Calculated properties

Fe3Ni (Cmmm); rMS-RPBEl (remark: doubtful: it includes the strain energy of another functional's geometry); formation energy: 0.00 eV/atom
B2 ScP; r2SCAN; formation energy: -1.04 eV/atom; vs experiment: ScP (Fm-3m): formation enthalpy = -343 kJ/mol (298 K, Knudsen effusion at 1767-2209 K)
ScAlSi2 (P-3m1); r2SCAN; formation energy: -0.37 eV/atom
MnZnF4 (Pnc2); r2SCAN (remark: not the ground state); formation energy: -2.74 eV/atom
Zn2SiO4 phase II; r2SCAN; formation energy: -2.28 eV/atom; vs experiment: Zn2SiO4 (willemite, R-3): formation enthalpy = -1636.5 kJ/mol (298 K)
CrPd5Te (P4/mmm); r2SCAN; formation energy: -0.23 eV/atom
Cd2La3YO8 (Amm2); MACE-MPA-0 (machine-learned potential); formation energy: -2.56 eV/atom
PbZn2O3 (Immm); PBEsol; formation energy: -1.24 eV/atom
BaMn2Sn2 (I4/mmm); r2SCAN; formation energy: -0.45 eV/atom
ordered TiSn0.5Si1.5C3 (P1); r2SCAN; formation energy: 0.40 eV/atom
Hg3Zn4Te7 (R3m), R3m order with 43% unlike pairs; r2SCAN; formation energy: -0.38 eV/atom
Cu2ZnHfSe3Te (Cm); PBEsol; formation energy: -0.50 eV/atom